With revTPSS, we obtain for Hf3Si2 (P4/mbm) a formation enthalpy of -0.92 eV atom⁻¹.
With DFT (PBEsol), we obtain for hexagonal close-packed technetium a G (polycrystalline average) of 149 GPa, a Young's modulus (isotropic average) of 388 GPa, an isotropic Poisson's ratio of 0.302, an elastic stiffness c11 of 531 GPa, an elastic stiffness c12 of 250 GPa and an elastic stiffness c13 of 197 GPa. When Tc (P63/mmc) is measured, the shear modulus is 123 GPa (hcp, polycrystal, 298 K), the Young's modulus is 318 GPa (hcp, polycrystal, 298 K) and the Poisson's ratio is 0.31 (hcp).
Calculations on delta-vanadium nitride with r²SCAN0 yield a bulk modulus B0 of 273 GPa. In the lab, VN (Fm-3m) shows a bulk modulus of 267.7 GPa (film, from elastic constants measured by line-focus acoustic microscopy).
With rVV10, we obtain for Cs5P5Se12 (P-4, #81) a lattice constant a of 13.905 Å and a cell parameter along the c axis of 7.567 Å. Experimentally, it has a = 13.968, c = 7.546 Å (292 K, diffraction).
Calculations on FeAl (Pm-3m) with revTPSS (remark: in its own antiferromagnetic order) yield a total magnetic moment per atom of 0.00 μB per atom.
Calculations on NaCl-type strontium sulfide (after r2SCAN+rVV10 structural relaxation) with HISS yield a computed min. direct gap of 4.43 eV. Experimentally, it has a smallest direct gap of 4.83 eV (NaCl structure, 2 K, at X).
Calculations on perite (PbBiO2Cl) (with r2SCAN cell and atomic positions) with B3LYP yield a computed min. direct gap of 3.58 eV. Experiment gives it an optical gap of 2.45 eV (at an unstated temperature, by diffuse reflectance, on a powder).
Calculations on barium zinc tungstate (Fm-3m, #225) with hybrid DFT (HSE06) yield a lattice constant a of 8.123 Å. As measured, it has a = 8.116 Å.
Calculations on Y3Ga5O12 (Ia-3d) with r²SCANh yield a Debye temperature of 587 K. Measurements on it find a Debye temperature of 584.5 K (garnet).
Calculations on La3Se4 (I-43d) with optB88-vdW yield a formation enthalpy of -2.11 eV atom⁻¹. When La3Se4 (I-43d) is measured, the formation enthalpy is -1340 kJ/mol (298 K).
Calculations on chalcopyrite ZnGeP2 (I-42d) with DFT (r2SCAN) yield a V/N of 19.9 Å3/atom. Experiment gives it a volume of 20.05 Å³/atom (diffraction).
With revTPSS, we obtain for pyrite-type manganese ditelluride a spin moment of manganese of 3.19 Bohr magnetons. Experimentally, it has an ordered moment of 4.28 μB (for Mn, 4 K, neutron diffraction).